Simulation summary

Within r2SCAN+rVV10, ZrSnTe4 (Cmc2_1) is found to have a volume of 32.1 Å³ per atom.
Within DFT-r2SCAN, La3Pd4Zn4 (Immm) is found to have a lattice constant a of 4.203 Å, a lattice constant b of 7.427 Å, a lattice constant c of 14.43 Å, a density of 8.143 g/cm³ and a mean distance to the nearest neighbour of 2.735 Å. Experimentally, it has a = 14.407, b = 7.436, c = 4.195 Å (single crystal, single-crystal X-ray diffraction, on the paper's own axes).
WRu6Ti5 (Cmmm) (cell parameters taken from WRu6Al5) was studied in HSEsol, where its computed band gap equals 0.00 eV.
Within rev-vdW-DF2, montroydite (mercury oxide) (Pnma) is found to have a volume of 16.7 Å³ per atom. Experimentally, it has a volume of 16.07 Å³/atom (diffraction).
PdNi2AuIn2 (Cmmm) was studied in PET-OMat-S (machine-learned potential) (remark: without LO-TO splitting), where its top optical phonon equals 225 cm⁻¹.
stannite Cu2CdSnSe4 (I-42m) (-2% uniaxial strain along [100]) was studied in DFT-r2SCAN, where its lattice constant c equals 11.56 Å, its density equals 5.713 g/cm³, its mean distance to the nearest neighbour equals 2.469 Å, its shortest distance from Cu to its first shell of neighbours equals 2.418 Å, its longest distance from Cu to its first shell of neighbours equals 2.419 Å and its mean transverse strain equals 0.818 %. As measured, unstrained Cu2CdSnSe4 (stannite, I-42m) has a = 5.829, c = 11.404 Å (ceramic, 300 K, powder XRD). As measured, unstrained Cu2CdSnSe4 (tetragonal, I-42m) has a density of 5.75 g/cm³.
CaVNO2 (I4/mcm) (cell parameters taken from CaTaNO2) was studied in DFT (LDA), where its density of states within about 0.2 eV of the Fermi level equals 0.240 states/eV per atom.
Ta3Si5Ge (C2) was studied in DFT-PBEsol, where its density of states within about 0.2 eV of the Fermi level equals 0.370 states/eV per atom, its shear modulus (Hill average) equals 146.1 GPa, its Young's modulus (Hill average) equals 349.5 GPa, its Poisson's ratio (Hill average) equals 0.196, its longitudinal speed of sound in a polycrystal equals 6.350 km/s and its transverse speed of sound in a polycrystal equals 3.903 km/s.
Within DFT-r2SCAN, VTaO4 (P2/c) is found to have a net moment of 0.33 μB per atom.
Within PET-OMat-S (machine-learned potential), Pt5Ni2Si2Ge2 (P3m1) is found to have a shear modulus (Hill average) of 19.83 GPa, a Young's modulus (Hill average) of 57.18 GPa, an elastic constant C11 of 240.4 GPa, an elastic constant C12 of 148.4 GPa, an elastic constant C13 of 140.8 GPa and an elastic constant C33 of 171.0 GPa.
KYbS2 (P63/mmc) was studied in DD-PBE0 (remark: 4f levels left out), where its computed smallest direct gap equals 4.532 eV.
Within r2SCAN+D3(BJ), ordered PtSe1.8Te0.2 (Cm) (-3.6% strain along the [001] axis, no transverse cell relaxation) is found to have a mean distance to the nearest neighbour of 2.502 Å, a shortest distance from Pt to its first shell of neighbours of 2.484 Å and a longest distance from Pt to its first shell of neighbours of 2.625 Å.